Q: What does DFT-r2SCAN give for the diamond-cubic Ge (0 0 1) surface (H-terminated 14.4 Å slab)?
A: The ionisation energy is 4.74 eV.

Task: estimate the PBE+D3(BJ) result for α-SnO.
Answer: mean atomic volume 17.3 Å^3/atom
In experiments on it, the volume is 17.46 Å³/atom (diffraction).

Task: estimate the DFT-PBEsol result for HfSn<sub>2</sub>N<sub>4</sub> (No. 11).
Answer: calculated density 6.824 g/cc, mean nearest-neighbor separation 2.041 Å, a 8.358 Å, b lattice parameter 3.462 Å, lattice parameter c 8.807 Å and conventional-cell β 115.7 °

Task: estimate the DFT-HSE06 result for the SnSi<sub>3</sub>C<sub>4</sub> (11-20) surface (No. 156) (8.1 Å thick layer).
Answer: calculated band gap 0.95 eV

Q: What does DFT (LDA) give for a neutral missing Tl atom (v<sub>Tl</sub>) in rock-salt TlBr (calculated in a cell of 32 atoms)?
A: The calculated widest DOS gap near the Fermi level E<sub>F</sub> is 2.070 eV and the calculated gap between the highest occupied and lowest unoccupied levels is 0.000 eV.
When undoped TlBr (Pm-3m) is measured, the band gap is 2.7 eV.

Task: estimate the HSE06@PBE result for the SiGeO<sub>4</sub> (1 0 0) surface (No. 65) (9.2 Å thick layer).
Answer: ionisation energy 9.21 eV

Q: What does DFT-PBEsol give for an atomically thin sheet of AlN?
A: The ionisation energy is 5.42 eV.

Q: What does DFT-r2SCAN give for N on the C site (N<sub>C</sub>) (site 1 of 6) in HfTaC<sub>2</sub> (No. 8) (16.7% N-doped)?
A: The a is 16.66 Å, the b lattice parameter is 3.200 Å, the lattice parameter c is 5.567 Å, the average distance from the dopant site to its 6 nearest neighbors is 2.281 Å and the per-atom volume change ΔV/V<sub>0</sub> is -0.741 %.